Simulation summary

With r2SCAN meta-GGA, we obtain for Ni3Te2S2 in R-3m a V/N of 18.1 Å³ per atom.
With optB86b-vdW, we obtain for ScHoO3 in Cmcm a V/N of 11.8 Å³ per atom. In the lab, ScHoO3 (Pnma) shows a volume of 12.26 Å³/atom (diffraction).